Calculated properties

## L12 NbRh3, +3% biaxial strain in (110), no Poisson relaxation
PET-OMat-S (machine-learned potential) results
lowest Γ-point phonon frequency excluding acoustic modes (imaginary reported as negative): 94.34 cm^-1

## Na2YbCl4 in I4/mmm, #139
PET-OMat-S (machine-learned potential) results
lowest Γ-point phonon frequency excluding acoustic modes (imaginary reported as negative): -62.29 cm^-1

## Zr2CoAs4 in P-4m2, #115
HSE06 results
lowest Γ-point phonon frequency excluding acoustic modes (imaginary reported as negative): 94.18 cm^-1

## BaCuZnAl in R3m
PBEsol results
lowest Γ-point phonon frequency excluding acoustic modes (imaginary reported as negative): 63.11 cm^-1

## NaAsCO in R-3, #148
PBEsol results
lowest Γ-point phonon frequency excluding acoustic modes (imaginary reported as negative): 47.62 cm^-1
average high-frequency dielectric constant: 3.890
long-wavelength index of refraction (isotropic average): 1.972

## AgInSe2 in P3m1, #156
PET-OMat-S (machine-learned potential) results
lowest Γ-point phonon frequency excluding acoustic modes (imaginary reported as negative): 32.32 cm^-1

## CdMg2S2Se in R3m, #160
PET-OMAD-S (machine-learned potential) results
lowest Γ-point phonon frequency excluding acoustic modes (imaginary reported as negative): 43.46 cm^-1

## NaAg2TlCl6 in R3, #146
r²SCAN results
lowest Γ-point phonon frequency excluding acoustic modes (imaginary reported as negative): 37.62 cm^-1

## CaWO4 in I41/a, #88
PBEsol results
lowest Γ-point phonon frequency excluding acoustic modes (imaginary reported as negative): 76.66 cm^-1

## CsIO3 in R3m
PET-OMAD-S (machine-learned potential) results
lowest Γ-point phonon frequency excluding acoustic modes (imaginary reported as negative): 79.05 cm^-1

## GaAl2N3 in Imm2, at 10 GPa
r²SCAN results
lowest Γ-point phonon frequency excluding acoustic modes (imaginary reported as negative): 220.6 cm^-1
average high-frequency dielectric constant: 4.515
long-wavelength index of refraction (isotropic average): 2.125
lab value: GaAl2N3 (alloy, P63mc): refractive index = 2.211 (film, along c, prism coupling at 632.8 nm)

## GaAl3N3P in Amm2, #38
BEEF-vdW results
lowest Γ-point phonon frequency excluding acoustic modes (imaginary reported as negative): 116.3 cm^-1